Crystal  Symmetry  System  lab value  Method  Remark  Result
AgAsO2  C2  +0.5% uniaxial strain along [001]  -  PBEsol  -  ε(0) 9.1
Al1 Ga1 Se3  R32, no. 155  -  -  PBE  -  mass per unit volume 5.100 g/cc; nearest-neighbor distance averaged over all atoms 2.560 Å; lattice constant a 6.529 Å; lattice parameter c 17.65 Å; average nearest-neighbor distance at the 4-coordinate Se site 2.611 Å
TiPtSiGe  Pmc21  +4.5% biaxial strain in the (001) plane  -  LAK  -  average volume per atom 17.2 A^3/atom
Al5 B1 N6  P3m1, no. 156  -  -  PBEsol  -  heat of formation -1.30 eV per atom
hcp Ag  -  -0.75% biaxial strain in the (0001) plane  -  SCC-DFTB (tight binding)  -  lowest Γ-point phonon frequency excluding acoustic modes (imaginary reported as negative) 39.31 1/cm
C1 Ge2 Si3  Imm2, no. 44  +4.5% biaxial strain in the (001) plane  -  PBEsol  -  maximum first-shell C–neighbour separation r_max 2.108 Å; out-of-plane strain ε_⊥ for the (001) orientation -3.941 %
Co2 Ge1 Pt2 Si1  P3m1, no. 156  -  -  PBEsol  -  mass per unit volume 12.60 g/cc; nearest-neighbor distance averaged over all atoms 2.360 Å; lattice constant a 3.927 Å; lattice parameter c 6.009 Å; average distance from the Pt site to its first coordination shell 2.793 Å
Cu1 O3 Si1  Pmn21, no. 31  at 2 GPa  Cu1 O3 Si1 (dehydrated dioptase, R-3) at ambient pressure: band gap 3.52 eV (powder, 300 K, UV-VIS reflectance)  PBE  -  calculated E_g 0.00 eV
Ga2 In1 P3  R3, no. 146  at 4.5 GPa  -  PBE  -  hole conductivity effective mass (directional harmonic mean) 0.246 m0
S1 Sn4 Te3  Pm, no. 6  -  -  PBE  -  average volume per atom 32.3 A^3/atom
fcc Al  -  -  transverse speed of sound 3040 m/s (298 K, rolled), Debye temperature 428 K (fcc)  r2SCAN  -  transverse sound velocity v_t of the polycrystalline aggregate 4.082 km s⁻¹; θ_D from elastic constants 540.1 K
Hf3 O8 Ti1  Immm, no. 71  -1.5% uniaxial strain along [100]  -  PBEsol  -  lattice constant a 6.182 Å; length of lattice vector b 6.764 Å; lattice parameter c 6.759 Å; mass per unit volume 8.359 g/cc; nearest-neighbor distance averaged over all atoms 2.004 Å; shortest center-to-vertex distance in the Ti coordination polyhedron 1.958 Å
TaInS2  P-6m2  +0.5% uniaxial strain along [1-100]  -  PBE  -  average volume per atom 21.7 A^3/atom
Hf1 S8 Zr3  P-4m2, no. 115  -  -  PET-MAD-S 1.6 (machine-learned potential)  -  average volume per atom 21.0 A^3/atom
Br4 C1 Mg4  I4/mmm, no. 139  at 1.5 GPa  -  HSE06@PBE  -  calculated E_g 1.89 eV
Nb1 P1  I41md, no. 109  +1.5% biaxial strain in the (110) plane  -  SevenNet-0 (machine-learned potential)  -  lowest Γ-point phonon frequency excluding acoustic modes (imaginary reported as negative) 120.0 1/cm
Hf3 O8 Zr1  Immm, no. 71  on the lattice of ZrTi3O8  -  PBE+U  -  calculated E_g (direct) 3.994 eV
Ba1 Hf2 O6 Pb1  I-42m, no. 121  -  -  SevenNet-0 (machine-learned potential)  without LO-TO splitting  highest optical phonon frequency at Γ 776 1/cm
CaZn3Te4  Amm2  -  -  MACE-MPA-0 (machine-learned potential)  -  lowest Γ-point phonon frequency excluding acoustic modes (imaginary reported as negative) 15.23 1/cm
SiO2  Fd-3m  -  SiO2 (P42/mnm): optical gap 8.75 eV (single crystal, 290 K, optical absorption threshold)  PBE  -  calculated E_g (direct) 5.376 eV
Al4As3P  P-43m  -  -  PBE+D3(BJ)  without LO-TO splitting  highest optical phonon frequency at Γ 405 1/cm
Cr2 O10 P2 Rh1  P21/c, no. 14  -  -  PBE+U  -  net magnetic moment μ 0.33 μB/atom
Mg2 S3 Se1 Zn2  P3m1, no. 156  +1.6% biaxial strain in the (10-10) plane  -  r2SCAN  -  hole conductivity effective mass (directional harmonic mean) 0.622 m0
CoNi3Si8  Pmmm  +1% biaxial strain in the (001) plane  -  LDA  -  mean density of states in a window of roughly ±0.4 eV centred on E_F 0.227 states/eV per atom
GaAl2AsSb2  P3m1  -1.5% biaxial strain in the (0001) plane  -  GW (G0W0@PBE)  -  calculated E_g (direct) 0.770 eV
Ge1 Si1 Sn2  Pmm2, no. 25  -  -  SevenNet-0 (machine-learned potential)  doubtful: it relaxed to a cell whose proportions differ from the given one's by over 8%; without LO-TO splitting  highest optical phonon frequency at Γ 340 1/cm
LiLa4CuO8  Cmmm  -  -  vdW-DF-cx  -  calculated E_g 0.58 eV
Cd5 S3 Se1 Te1  Imm2, no. 44  -  -  PBE  -  average volume per atom 28.7 A^3/atom
C1 Sn1  P63mc, no. 186  +2% biaxial strain in the (0001) plane  -  r2SCAN  doubtful  energy difference ΔE with respect to the unstrained lattice 12.71 meV per atom
Cd3 Se2 Te2 Zn1  P3m1, no. 156  -1.5% uniaxial strain along [0001]  -  SevenNet-0 (machine-learned potential)  -  average volume per atom 31.2 A^3/atom
Al4 Cu1 Rh1  P4/mmm, no. 123  -  -  PBEsol  -  average volume per atom 16.4 A^3/atom
Co1 Hf1 Ni1 Si2  P42/mmc, no. 131  -  -  MACE-MPA-0 (machine-learned potential)  -  Hill shear modulus 87.21 GPa; polycrystalline Young's modulus (Hill) 224.4 GPa; highest Gamma-point phonon wavenumber of the calculated cell 478.8 1/cm; relative energy E_rel (reference: P4/nmm ordering) 9.947 meV per atom; Voigt-Reuss-Hill Poisson ratio ν_VRH 0.286; polycrystalline longitudinal sound velocity 5.813 km s⁻¹